Compound & Space group & Theory & Average volume per atom [Å³ per atom] & lab value \\
\hline
MgZrMoO$_6$ & P4$_2$nm & r²SCAN & 11.6 & - \\
MgPdAgAl & F-43m & r²SCAN & 15.8 & - \\
Mg$_3$Ru$_2$CuSn$_3$ & P-62m & r²SCAN & 17.4 & - \\
BaSrZn & P4/mmm & r²SCAN & 40.7 & - \\
Ti$_5$Ni$_4$Ir & P4/mmm & r²SCAN & 13.8 & - \\
Sc$_5$Mg$_2$Pt$_2$In & P4/mbm & r²SCAN & 22.5 & - \\
Y$_2$W$_2$O$_7$ & C2/m & r2SCAN+U & 12.4 & - \\
TlPbSeI & R3m & r2SCAN+rVV10 & 34.7 & - \\
FeVF$_6$ & R-3 & r2SCAN+U & 12.5 & - \\
NaLi$_4$I$_5$ & I4/mmm & r2SCAN+rVV10 & 27.9 & - \\
jarosite-type KFe$_3$(SeO$_4$)$_2$(OH)$_6$ & - & r2SCAN+U & 10.7 & volume 10.61 Å³/atom (183 K, diffraction) \\
FrMoF$_4$ & P4/mbm & r2SCAN+U & 18.8 & - \\